DFT results

We ran HSE12s on cubic MgHf3N4 (magnesium hafnium nitride) [Pm-3m, No. 221] and found that its density of states N(E) averaged over approximately E_F ± 0.2 eV is 0.128 states/eV per atom, its VRH shear modulus G is 193.1 GPa, its polycrystalline Young's modulus (Hill) is 467.6 GPa, its elastic stiffness constant C11 is 536.7 GPa, its elastic stiffness constant C12 is 136.0 GPa and its elastic stiffness constant C44 is 188.4 GPa.
When trigonal Nb2C (niobium carbide) [P-31m, No. 162] (on the lattice of W2C) is calculated with hybrid DFT (HSE06), the density of states N(E) averaged over approximately E_F ± 0.2 eV is 0.314 states/eV per atom.
We ran hybrid DFT (HSE06) on orthorhombic Y2AlSi2 (yttrium aluminum silicide) [Immm, No. 71] (+1% biaxial strain in the (001) plane) and found that its density of states N(E) averaged over approximately E_F ± 0.2 eV is 0.394 states/eV per atom, its strain-induced change in total energy is 2.169 meV per atom and its mean in-plane normal stress in the tension-positive convention is 1.642 GPa.
When rutile CrO2 is calculated with SCAN (remark: not the ground state), the density of states N(E) averaged over approximately E_F ± 0.2 eV is 0.317 states/eV per atom and the largest atomic spin magnetic moment is 2.066 μ_B.
When cubic NiSi2 (nickel silicide) [Fm-3m, No. 225] (+2% uniaxial strain along [110]) is calculated with DFT-PBEsol, the density of states N(E) averaged over approximately E_F ± 0.2 eV is 0.297 states/eV per atom, the mean Fermi speed is 6.529 10⁵ m/s, the direction-averaged Drude plasma frequency is 5.559 eV, the product of resistivity and electron mean free path, averaged over directions is 12.77 10⁻¹⁶ Ω m², the strain-induced change in total energy is 1.957 meV per atom and the uniaxial stress σ (positive in tension) is 2.687 GPa. As measured, unstrained NiSi2 (Fm-3m) has a plasma energy of 4.6 eV (Drude fit to optical constants).
When monoclinic NbWMoC3 (niobium tungsten molybdenum carbide) [Cm, No. 8] is calculated with DFT-PBEsol, the density of states N(E) averaged over approximately E_F ± 0.2 eV is 0.479 states/eV per atom, the VRH shear modulus G is 208.2 GPa, the polycrystalline Young's modulus (Hill) is 521.4 GPa, the direction-averaged Drude plasma frequency is 4.258 eV, the product of resistivity and electron mean free path, averaged over directions is 11.57 10⁻¹⁶ Ω m² and the Poisson's ratio (Hill) is 0.252.
When monoclinic TiNbGe2Si2 [C2, No. 5] is calculated with DFT (LDA), the density of states N(E) averaged over approximately E_F ± 0.2 eV is 0.306 states/eV per atom.
When cubic SrInF6 (strontium indium fluoride) [Fm-3m, No. 225] is calculated with DFT-PBEsol, the density of states N(E) averaged over approximately E_F ± 0.2 eV is 2.143 states/eV per atom, the VRH shear modulus G is 11.43 GPa, the polycrystalline Young's modulus (Hill) is 31.39 GPa, the elastic stiffness constant C11 is 100.9 GPa, the elastic stiffness constant C12 is 11.46 GPa and the elastic stiffness constant C44 is 2.24 GPa.
When orthorhombic Zr5Ir intermetallic [Cmmm, No. 65] is calculated with DFT-PBEsol, the density of states N(E) averaged over approximately E_F ± 0.2 eV is 1.439 states/eV per atom, the VRH shear modulus G is 34.82 GPa, the polycrystalline Young's modulus (Hill) is 95.46 GPa, the Poisson's ratio (Hill) is 0.371, the polycrystalline longitudinal sound velocity is 4.326 km/s and the v_t (polycrystal) is 1.960 km/s.
We ran hybrid DFT (HSE06) on Li2RhSb [F-43m] and found that its density of states N(E) averaged over approximately E_F ± 0.2 eV is 0.362 states/eV per atom and its mean Fermi speed is 8.697 10⁵ m/s.
When orthorhombic SrAu2GaSn intermetallic [Imm2, No. 44] is calculated with hybrid DFT (HSE06), the density of states N(E) averaged over approximately E_F ± 0.2 eV is 0.398 states/eV per atom.
We ran DFT-PBEsol on TaNiCu4 [F-43m] and found that its density of states N(E) averaged over approximately E_F ± 0.2 eV is 0.635 states/eV per atom, its VRH shear modulus G is 85.18 GPa, its polycrystalline Young's modulus (Hill) is 224.0 GPa, its elastic stiffness constant C11 is 313.8 GPa, its elastic stiffness constant C12 is 145.7 GPa and its elastic stiffness constant C44 is 85.93 GPa.
When CaCuSi2 [P63/mmc] is calculated with SOGGA (remark: doubtful: the k-mesh, or the interpolation on it, may be too coarse), the density of states N(E) averaged over approximately E_F ± 0.2 eV is 0.319 states/eV per atom.
We ran SCAN on δ′-NbN [P63/mmc] (+1% biaxial strain in the (11-20) plane, other dimensions held) and found that its density of states N(E) averaged over approximately E_F ± 0.2 eV is 0.190 states/eV per atom, its mean Fermi speed is 4.310 10⁵ m/s, its strain-induced change in total energy is 4.739 meV per atom and its mean in-plane normal stress in the tension-positive convention is 7.700 GPa.
When hexagonal TaRuCo intermetallic [P6_3/mmc, No. 194] (-1.5% uniaxial strain along [0001]) is calculated with DFT (LDA), the density of states N(E) averaged over approximately E_F ± 0.2 eV is 0.656 states/eV per atom, the strain-induced change in total energy is 3.934 meV per atom and the uniaxial stress σ (positive in tension) is -6.494 GPa.
When tetragonal Pb2TiNbO6 (lead titanium niobium oxide) [P4/mmm, No. 123] (+1% biaxial strain in the (001) plane) is calculated with SCAN+rVV10, the density of states N(E) averaged over approximately E_F ± 0.2 eV is 0.259 states/eV per atom, the strain-induced change in total energy is 2.815 meV per atom and the mean in-plane normal stress in the tension-positive convention is 3.638 GPa.
We ran DFT-PBEsol on tetragonal Sb4AlP4As [I-4m2, No. 119] (on the lattice of In4AlP4As) (remark: doubtful) and found that its density of states N(E) averaged over approximately E_F ± 0.2 eV is 0.425 states/eV per atom.
We ran rev-vdW-DF2 on tetragonal Y3Hg2Ga intermetallic [P4/mmm, No. 123] and found that its density of states N(E) averaged over approximately E_F ± 0.2 eV is 0.938 states/eV per atom.
When tetragonal SrAl4 intermetallic [I4/mmm, No. 139] is calculated with DFT (LDA) (remark: doubtful), the density of states N(E) averaged over approximately E_F ± 0.2 eV is 0.239 states/eV per atom.
We ran r²SCAN+SOC on orthorhombic AlB3P2Sb2 [Cmm2, No. 35] and found that its density of states N(E) averaged over approximately E_F ± 0.2 eV is 0.017 states/eV per atom.
When monoclinic TiSnS3Se [Pm, No. 6] is calculated with LDA (VWN), the density of states N(E) averaged over approximately E_F ± 0.2 eV is 0.294 states/eV per atom.
When orthorhombic Pb3Ge2Sn [Imm2, No. 44] is calculated with DFT (r2SCAN), the density of states N(E) averaged over approximately E_F ± 0.2 eV is 0.198 states/eV per atom.
When orthorhombic TiMoC (titanium molybdenum carbide) [Pmn2_1, No. 31] is calculated with DFT (r2SCAN), the density of states N(E) averaged over approximately E_F ± 0.2 eV is 0.307 states/eV per atom, the direction-averaged Drude plasma frequency is 1.596 eV and the product of resistivity and electron mean free path, averaged over directions is 60.20 10⁻¹⁶ Ω m².
We ran hybrid DFT (HSE06) on orthorhombic Cu2GeTe3 [Imm2, No. 44] (-1.5% uniaxial strain along [001]) and found that its density of states N(E) averaged over approximately E_F ± 0.2 eV is 0.067 states/eV per atom.